Simulation summary

Q: What does r²SCAN give for CaPdSn2 (space group Cmcm)?
A: The a-axis length is 4.446 Å, the b lattice parameter is 11.19 Å, the c-axis length is 7.484 Å, the density ρ is 6.847 g/cm^3, the average distance from each atom to its closest neighbor is 2.853 Å and the average distance d_avg from Sn to the 12 nearest atoms is 3.219 Å.
Experiment gives CaPdSn2 (Cmcm) a = 4.427, b = 11.138, c = 7.456 Å (X-ray diffraction, on the paper's own axes).